Simulation summary

Formula  Space group  System  Functional  V/N [Å³ per atom]  observed
Er2Fe8Co13B6  Fm-3m  -  GGA-PBE  10.6  -
CdHgAsCl  P3m1  -  PET-OMat-S (machine-learned potential)  31.6  -
SrSnNb2O6  P4/mmm  -  GGA-PBEsol  13.2  -
ZnTe  R3m  -  SevenNet-0+D3(BJ) (machine-learned potential)  28.2  ZnTe (F-43m): volume = 28.22 Å³/atom (diffraction)
ScIrSi3  I4mm  +1.5% uniaxial strain along [110]  PET-OMat-S (machine-learned potential)  16.5  -
CdZnS2  P3m1  +1.2% biaxial strain in the (10-10) plane  r²SCAN  22.7  -
SiZr5N6  C2/m  -  GGA-PBE  11.6  -
Pb2TiMnO6  P4/mmm  +1% biaxial strain in the (001) plane  MACE-MPA-0 (machine-learned potential)  12.5  -
Ga3PAs2  Cm  -1% uniaxial strain along [010]  GFN1-xTB (tight binding)  23.4  -
rhombohedral perovskite CsGeI3  -  +1% biaxial strain in the (11-20) plane  GGA-PBEsol  42.0  unstrained CsGeI3 (R3m): volume = 42.79 Å³/atom (293 K, diffraction)
Ti3Ir3GeSi2  P-6  -  SevenNet-0 (machine-learned potential)  15.0  -
Au4PbSiP2Sb2  Amm2  -  GGA-PBEsol  22.9  -
Rb2Pd3S4  Fmmm  -  GGA-PBE  25.9  -
NbW3S7Se  Pm  -1% biaxial strain in the (001) plane  LDA  17.1  -
3C-SiC  -  +2% uniaxial strain along [001]  MACE-MPA-0 (machine-learned potential)  10.6  unstrained SiC (F-43m): volume = 10.35 Å³/atom (diffraction)
nickeline (NiAs)  P63/mmc  +0.75% uniaxial strain along [11-20]  PET-MAD-S 1.6 (machine-learned potential)  14.1  unstrained NiAs (P63/mmc): volume = 14.07 Å³/atom (diffraction)
YSc4N5  R-3m  -  GGA-PBEsol  11.8  -
CsCl-type CdAg  -  -  GGA-PBEsol  18.0  volume = 18.46 Å³/atom (diffraction)
defect chalcopyrite CdGa2Te4  -  -  GGA-PBE  33.7  volume = 31.32 Å³/atom (diffraction)
Ca2TiSiO6  P4/mmm  +1% uniaxial strain along [110]  SevenNet-l3i5+D3(BJ) (machine-learned potential)  10.5  unstrained Ca2TiSiO6 (Fm-3m): volume = 10.17 Å³/atom (diffraction)
Ni2AgSn  Fm-3m  +3% uniaxial strain along [111]  GGA-PBEsol  14.3  -
SiO2  P6_222  -3% biaxial strain in the (0001) plane  MACE-MPA-0+D3(BJ) (machine-learned potential)  13.4  unstrained SiO2 (P6222): volume = 13.23 Å³/atom (diffraction)
Hf6NiSb2  P-62m  +1% biaxial strain in the (0001) plane  GGA-PBEsol  20.2  -
Ti2CoSi  F-43m  -2% biaxial strain in the (001) plane  LDA  12.6  -
As3Sb  Pm  -0.8% uniaxial strain along [001]  PBEsol+D3(BJ)  22.4  -
Pb3Si4C3Ge4  R3m  -  r²SCAN+rVV10  19.1  -
AuAg3  P-6m2  -  MACE-MPA-0 (machine-learned potential)  18.0  -
BN  Fmm2  -2% uniaxial strain along [001]  GFN1-xTB (tight binding)  9.2  unstrained BN (F-43m): volume = 5.91 Å³/atom (diffraction)
Ba2SrTi3O9  Pmm2  -1% uniaxial strain along [010]  GGA-PBE  13.0  -
Sc3GaAl2N6  Amm2  -2.4% biaxial strain in the (100) plane  GGA-PBEsol  11.4  -
Ga2MoO6  P42/mnm  -  CHGNet 0.3.0 (machine-learned potential)  10.8  -
AlFe2Si  Fm-3m  -  WC  10.8  -